Computed values

According to DFT-PBEsol, manganese gallium nitride (Pm-3m) (no spin) has a volume of 10.2 Å³/atom. When Mn3GaN (Pm-3m) is measured, the volume is 11.85 Å³/atom (diffraction).
At the EAM (force field) level, Ti3Mo3Co7 (R3m) shows a bulk modulus of 163 GPa.
According to WC, ferroelectric orthorhombic hafnium oxide (+2.4% biaxial strain in the (010) plane) has a volume of 11.3 Å³/atom. When unstrained HfO2 (P21/c) is measured, the volume is 11.53 Å³/atom (diffraction).
According to HSE06@PBE, Hf2SnPtS8 (P2/m) has a computed band gap of 1.51 eV.
According to AM05, L10 NiFe (P4/mmm) (-1.5% biaxial strain in the (001) plane) has a computed band gap of 0.00 eV.
At the DFT-PBEsol level, LaHfNO2 (Imma) shows a volume of 13.7 Å³/atom.
According to GFN1-xTB (tight binding), ordered Sn0.25Ge0.75 (R3m) (-1% uniaxial strain along [11-20]) has a volume of 26.1 Å³/atom.
According to SevenNet-0+D3(BJ) (machine-learned potential), CsKCl2 (R-3m) has a volume of 36.3 Å³/atom.
At the SevenNet-0 (machine-learned potential) level, Mo2Ga5 (P4/mbm) (+3.6% shear strain between [100] and [001]) shows an energy relative to the unstrained cell of -9.792 meV/atom and a shear stress of -0.096 GPa.
At the MACE-MPA-0 (machine-learned potential) level, CaIn2Si2O8 (P-3c1) shows a volume of 15.3 Å³/atom.
According to DFT (LDA), ordered Cd0.5Zn0.5O (P-4m2) (+2.4% biaxial strain in the (001) plane, other dimensions held) has a lowest optical phonon at the zone centre (negative if imaginary) of 102.5 cm⁻¹.
According to PET-OMAD-S (machine-learned potential), SnSi2 (I-4m2) has a volume of 24.4 Å³/atom.
At the DFT-r2SCAN level, ordered W0.25Mo0.75 (Cmmm) (-4.5% uniaxial strain along [010]) (remark: without LO-TO splitting) shows a highest zone-center phonon frequency of 267 cm-1.
According to DFT-PBEsol, Sc3InGa2N6 (C2) (on the lattice of Sc3InAl2N6) has a mean electron effective mass of 0.50 m_e.
According to DFT-PBE, Pb7S4Se3 (R-3m) (-1% uniaxial strain along [11-20]) has an energy relative to the unstrained cell of 0.543 meV/atom and a uniaxial stress, positive in tension of -0.616 GPa.
At the PET-OMat-S+D3(BJ) (machine-learned potential) level, ordered Ga0.2Al0.8As (R3m) shows a volume of 22.8 Å³/atom.
According to rigid-ion Morse (force field), Ba2CaTi3O9 (Cmmm) (+3.6% shear strain between [001] and [100]) has an energy relative to the unstrained cell of 6.257 meV/atom and a shear stress of 4.510 GPa.
At the SevenNet-l3i5 (machine-learned potential) level, LiPbBr3 (Pm-3m) shows a shear modulus (Hill average) of 6.40 GPa, a Young's modulus (Hill average) of 17.06 GPa, an elastic constant C11 of 43.14 GPa, an elastic constant C12 of 3.92 GPa, an elastic constant C44 of 2.31 GPa and a Poisson's ratio (Hill average) of 0.333.
At the DFT-PBEsol level, La2Ni8InGa (P-6m2) shows a formation energy of -0.33 eV/atom.
According to DFT-PBE, ScH2F (P4/mmm) has a hole mass (harmonic mean over directions) of 0.655 m_e, a shear modulus (Hill average) of 27.30 GPa, a Young's modulus (Hill average) of 70.54 GPa, an elastic constant C11 of 121.0 GPa and an elastic constant C12 of 4.09 GPa.
At the DFT-PBE level, Pb3ZrTi2O9 (Pm) (remark: doubtful) shows a mean electron effective mass of 0.96 m_e.
According to DFT-PBE, 19H-silicon carbide (P3m1) has a mean electron effective mass of 0.40 m_e. Experimentally, SiC (phase not stated) has an electron mass of 0.6 m_e.
At the DFT-PBEsol level, C5Si7 (P3m1) shows a density of states within about 0.4 eV of the Fermi level of 0.188 states/eV per atom.
At the DFT-PBE level, CoRu3Si4 (Pm) (+0.75% uniaxial strain along [100]) shows a longest distance from Co to its first shell of neighbours of 2.433 Å and a mean transverse strain of -0.255 %.